Calculated properties

When the (11-20) In3PAsSb surface [P3m1, trigonal] (8.9-Å-thick slab) is calculated with PBE+D3, the valence band maximum below the vacuum level is 4.74 eV.
When Sb2Se3 (orthorhombic, Pbnm setting, Pnma) is measured, the ionisation energy is 5.13 eV ((100) face, XPS valence band edge and secondary electron cut-off). When a two-dimensional crystal of Sb2Se3 [Pnma, orthorhombic] (1-layer) is calculated with LDA, the valence band maximum below the vacuum level is 5.24 eV.